{"compound": "ZnMn₂TiO₆", "space_group": "R3, rhombohedral", "method": "PBEsol+DMFT", "maximum dynamically screened moment of a d shell in the paramagnetic state [Bohr magnetons]": 4.781, "max. instantaneous d moment [Bohr magnetons]": 4.803}
{"compound": "TiMnCoPt", "space_group": "Pmmm", "method": "MACE-MPA-0 (machine-learned potential)", "bulk modulus B0 [GPa]": 180}
{"compound": "Sr₂MgH₆", "space_group": "P3̄m1, trigonal", "system": "-1% uniaxial deformation along [112̄0]", "method": "HSE06+BSE", "refractive index at 589 nm including excitonic effects": 2.365}
{"compound": "AgSnTlS₃", "space_group": "Cmcm, orthorhombic", "system": "(001) in-plane biaxial strain of -0.8%", "method": "MS2", "theoretical band gap Eg [eV]": 0.54}
{"compound": "Sr2Bi2O2Se3", "space_group": "C2/m", "system": "-3% biaxial strain in the (001) plane", "method": "PBEsol+D3(BJ)", "theoretical band gap Eg [eV]": 1.07}
{"compound": "PtZn2Al", "space_group": "P63/mmc", "method": "optB86b-vdW", "volume [Å^3/atom]": 15.7}
{"compound": "HfTiSSe₂Te", "space_group": "Pm, monoclinic", "system": "+2.25% [001]/[010] shear strain", "method": "LDA", "remark": "doubtful: the cells may differ in a second way, such as a distortion that only some of them made, so their differences needn't come from the stated change", "electronic DOS in a window of about ±0.2 eV centered on the Fermi energy [states/eV per atom]": 0.187}
{"compound": "FeNbF₆", "space_group": "Fm3̄m, cubic", "system": "FM state", "method": "LDA", "electronic DOS in a window of about ±0.4 eV centered on the Fermi energy [states/eV per atom]": 0.569, "spin polarization near EF [%]": -89.57, "maximum local spin moment [Bohr magnetons]": 3.543}
{"compound": "La₂PtAs₂", "space_group": "P6₃/mmc, hexagonal", "method": "HSE06", "electronic DOS in a window of about ±0.2 eV centered on the Fermi energy [states/eV per atom]": 0.094}
{"compound": "Ga₂SnTe", "space_group": "I4̄2d, tetragonal", "system": "-1.5% uniaxial deformation along [100]", "method": "r²SCAN", "unit-cell parameter c [Å]": 12.54, "mass density [g/cm3]": 5.377, "mean nearest-neighbor separation [Å]": 2.652, "minimum distance from Te to its nearest neighbors [Å]": 2.748, "maximum first-shell bond length around tellurium [Å]": 2.756, "mean lateral strain ε_lat [%]": 0.501}
{"compound": "NpGe₃", "space_group": "P4/mmm, tetragonal", "method": "BEEF-vdW", "net magnetization [μB/atom]": 0.00}
{"compound": "Mg₂Zn₂SiGeO₈", "space_group": "Cm, monoclinic", "system": "at 16 GPa", "method": "PBEsol", "volume [Å^3/atom]": 9.8}
{"compound": "CSe2", "space_group": "Pbcn", "method": "LAK", "remark": "doubtful: it includes the strain energy of another functional's geometry", "formation energy from the elements [eV/atom]": 0.64}
{"compound": "PrIrSi", "space_group": "P4/nmm, tetragonal", "method": "PBEsol+U", "theoretical band gap Eg [eV]": 0.00}
{"compound": "TiTa2NiSi4", "space_group": "Pm", "method": "HSE06", "formation energy from the elements [eV/atom]": -0.46}
{"compound": "CrRh₆Ag", "space_group": "P4/mmm, tetragonal", "method": "r²SCAN", "softest optical mode frequency at q = 0 (negative if unstable) [1/cm]": 112.1}
{"compound": "RuFeNi4", "space_group": "Pmmm", "method": "PBEsol", "volume [Å^3/atom]": 11.0}
{"compound": "CaIn2O4", "space_group": "Fd-3m", "method": "r²SCAN", "volume [Å^3/atom]": 14.4}
{"compound": "trirutile-type MgBi₂O₆", "system": "+3% uniaxial deformation along [110]", "method": "r²SCAN", "volume [Å^3/atom]": 13.1}
{"compound": "Pd₂Ni₂GeTa", "space_group": "P4mm, tetragonal", "method": "PBEsol", "volume [Å^3/atom]": 14.1}
{"compound": "Nb7Ni6", "space_group": "R-3m", "system": "+2% uniaxial strain along [1-100]", "method": "r²SCAN", "electronic DOS in a window of about ±0.4 eV centered on the Fermi energy [states/eV per atom]": 1.008, "energy difference ΔE with respect to the unstrained lattice [meV/atom]": 4.231, "uniaxial stress σ (positive in tension) [GPa]": 5.066}
{"compound": "C₈H₁₀Se₄", "space_group": "P2₁, monoclinic", "method": "rVV10", "formation energy from the elements [eV/atom]": 0.04}
{"compound": "alpha-disodium carbonate", "system": "(0001) in-plane biaxial strain of -0.5%", "method": "HSE06", "volume [Å^3/atom]": 12.3, "lab value": "unstrained Na2CO3 (C2/m): volume 11.56 Å³/atom (295 K, diffraction)"}
{"compound": "YZrNO₂", "space_group": "I2₁2₁2₁, orthorhombic", "system": "at 4 GPa", "method": "HSE06", "maximum first-shell bond length around nitrogen [Å]": 2.310, "ΔV/V0 [%]": -2.066}
{"compound": "MnSn₄", "space_group": "Fmmm, orthorhombic", "method": "PBEsol+SOC", "electronic DOS in a window of about ±0.4 eV centered on the Fermi energy [states/eV per atom]": 0.591, "maximum local spin moment [Bohr magnetons]": 2.462, "maximum on-site orbital magnetic moment (absolute value) [Bohr magnetons]": 0.070}
{"compound": "La₃CuSnSe₇", "space_group": "P6₃, hexagonal", "system": "(0001) in-plane biaxial strain of -1%", "method": "r²SCAN", "relative change in the (0001) interplanar spacing [%]": 1.824}
{"compound": "Nb₇Cr", "space_group": "I4/mmm, tetragonal", "method": "PBEsol+DMFT", "theoretical band gap Eg [eV]": 0.00}
{"compound": "NaLaZr2O6", "space_group": "Pmn21", "method": "r²SCAN", "average electron effective mass [m0]": 1.02}
{"compound": "ZrNi2As2", "space_group": "I4/mmm", "method": "LDA", "electronic DOS in a window of about ±0.2 eV centered on the Fermi energy [states/eV per atom]": 0.501}
{"compound": "MgAg2MnO4", "space_group": "P2/m", "method": "MACE-MPA-0 (machine-learned potential)", "G_VRH [GPa]": 48.08, "polycrystalline Young's modulus (Hill) [GPa]": 127.0, "Poisson's ratio νH in the Hill approximation": 0.320, "longitudinal wave speed cL in a polycrystal [km/s]": 5.508, "S-wave velocity of the polycrystalline material [km/s]": 2.832, "θD from the mean sound velocity [K]": 407.6}
{"compound": "Sc2Co3Fe", "space_group": "P63/mmc", "method": "r²SCAN", "remark": "doubtful", "formation energy from the elements [eV/atom]": -0.30}
{"compound": "Ti4CoAl3", "space_group": "Cm", "system": "-1% biaxial strain in the (001) plane", "method": "r²SCAN", "electronic DOS in a window of about ±0.2 eV centered on the Fermi energy [states/eV per atom]": 0.900, "energy difference ΔE with respect to the unstrained lattice [meV/atom]": 1.627, "average in-plane normal stress (+ tensile, − compressive) [GPa]": -1.561}